HfSn3O8 (P-4m2) was studied in DFT-PBEsol, where its static permittivity equals 10.3.
Within DFT-PBEsol, Zr5Al (Cmmm) is found to have a bulk modulus of 102 GPa.
Mg2CdN2 (C2/m) was studied in SevenNet-l3i5 (machine-learned potential) (remark: without LO-TO splitting), where its top optical phonon equals 589 cm⁻¹.
Within DFT-PBEsol, Ru4CuAl5 (P4/mmm) is found to have a lowest optical phonon at the zone centre (negative if imaginary) of 82.80 cm⁻¹, a resistivity from phonons at 300 K (in the basal plane) of 9.686 μΩ cm, a resistivity from phonons at 300 K (along c) of 22.11 μΩ cm, an electron-phonon coupling constant λ of 0.335 and an electrons' mean free path at 300 K of 8.557 nm.
Within DFT-PBEsol, CoPt3Si8 (Pm-3m) is found to have a volume of 15.0 Å³ per atom.
double perovskite MgLa2GeO6 (at 5 GPa) was studied in G0W0+BSE (remark: doubtful), where its binding energy of the lowest direct exciton equals 0.500 eV, its energy of the lowest bright exciton equals 6.434 eV and its refractive index at 589 nm with excitons equals 2.071.
barium calcium tungstate (I4/m) was studied in DFT (r2SCAN), where its volume equals 14.9 Å³ per atom. In the lab, it shows a volume of 14.81 Å³/atom (diffraction).
ordered HgS0.6Se0.2Te0.2 (R3m) was studied in DFT-PBEsol, where its volume equals 27.7 Å³ per atom.
Na2ZnSnS4 (I-42m) was studied in vdW-DF3-opt2, where its mean electron mass equals 0.23 electron masses.
Within PET-MAD-S 1.6 (machine-learned potential), Ag2CdSnS3Se (Cm) is found to have a volume of 25.3 Å³ per atom.
SrHfV2O8 (C2/m) (-0.75% uniaxial strain along [001]) was studied in DFT (r2SCAN), where its energy relative to the unstrained cell equals 0.240 meV/atom and its uniaxial stress, positive in tension equals -0.657 GPa.
Within DFT (r2SCAN), Al3NPAs (Imm2) (remark: doubtful) is found to have a hole mass (harmonic mean over directions) of 0.370 m_e.